Calculated properties

compound	symmetry	system	theory	remark	volume [Å³/atom]	measured
monoclinic ordered Ge0.75Si1.25C	Pm, monoclinic	at a pressure of 15 GPa	MS2	-	12.2	-
h-BN	-	+1.6% [11-20] uniaxial strain	rev-vdW-DF2	-	9.0	unstrained BN (P63/mmc): volume = 9.04 Å³/atom (diffraction)
BaSrHf2O6	P4/mmm	-1.5% biaxial strain in the (001) plane	DFT-PBEsol	-	13.7	-
tetragonal Cd2HgS3	I-4m2, tetragonal	biaxially strained by +1% in the (001) plane	PET-OMat-S+D3(BJ) (machine-learned potential)	-	25.6	-
K3TaNb2O9	Cmmm	-	SevenNet-0 (machine-learned potential)	-	13.3	-
AuBe	Pm-3m	-	PET-OMat-S (machine-learned potential)	-	13.0	AuBe (P213): volume = 12.71 Å³/atom (diffraction)
cubic Sc3CdC	Pm-3m, cubic	-	SCAN	-	18.7	-
hexagonal ScIn2P2Sb	P-6m2, hexagonal	-	DFT (LDA)	-	27.8	-
orthorhombic ordered Ge0.875Sn0.125S0.5Se0.5	Cmmm, orthorhombic	-	MACE-MPA-0 (machine-learned potential)	-	22.2	-
rhombohedral ordered In0.5Al0.5N	R3m, rhombohedral	-	DFT-r2SCAN	-	12.9	-
cubic Ca2ZrFeO6	Fm-3m, cubic	-	DFT-PBE	doubtful	12.0	-
orthorhombic LiGaS2	Pca21, orthorhombic	-	PET-OMAD-S+D3(BJ) (machine-learned potential)	-	19.2	LiGaS2 (Pna21): volume = 20.01 Å³/atom (diffraction)